Simulation summary

CsGeBi (Pnma, no. 62) by DFT-r2SCAN => E$_{form}$ -0.30 eV per atom
Pb$_8$MnTi$_7$O$_{24}$ (P4mm, no. 99) by DFT-r2SCAN (remark: the magnetic order is undecided) => maximum magnetic moment on an individual atom 2.31 Bohr magnetons, magnetisation μ$_{0M}$ 0.07 T, E(lowest non-FM order) − E(FM) 0.0 meV per magnetic atom
YSc$_7$O$_4$ (R3m, no. 160) by DFT-r2SCAN => electrical resistivity due to phonon scattering at 300 K in the direction of highest conductivity, calculated with r²SCAN 99.03 micro-ohm cm, ρ$_{max}$/ρ$_{min}$ over crystal directions in r2SCAN 1.24, phonon-limited resistivity at 77 K from the Ziman formula (r2SCAN) 10.57 micro-ohm cm, phonon-limited (1/ρ)(dρ/dT) at T = 300 K from r2SCAN 0.397 % per K, Drude momentum relaxation time at T = 300 K calculated with r²SCAN 18.5 fs, plasma energy ħω_p (r2SCAN) 1.58 eV
Se5S (C2/c), temperature: 600, bands: hse06, carriers: electrons, doping: 19 by r²SCAN's bands fitted to HSE06's (with spin-orbit coupling) => HSE06 band gap of the underlying bands, including spin–orbit coupling 1.56 eV
Cu$_3$NiPd$_2$O$_6$ (Pmmm, no. 47) by DFT-HSE06 => calculated minimum direct band gap 1.26 eV
LiBa$_3$CeMgCd$_4$As$_7$ (R3m, no. 160) by Boltzmann equation in the hybrid HSE06 => ratio of coherences' conductivity κ$_C$ to total lattice thermal conductivity at 300 K (Boltzmann equation, HSE06) 4.80 %, ratio of largest to smallest principal lattice thermal conductivity at 300 K from the phonon Boltzmann equation at the HSE06 level 1.81, lowest directional lattice thermal conductivity at 300 K from the Boltzmann transport equation with HSE06 1.71 W/m·K, average phonon broadening relative to mode frequency at 300 K from the BTE with the HSE06 hybrid functional 2.05 %, Tr(κ$_{ph}$)/3 at 300 K at the HSE06 level 2.64 W/m·K
KBaInH6 (F-43m) by DFT-HSE06 => E$_{form}$ -0.19 eV per atom
PbHfO3 (R-3) by DFT-HSE06 => calculated minimum direct band gap 4.89 eV [expt.: PbHfO3 (perovskite, Pbam): band gap = 3.4 eV (optical measurement)]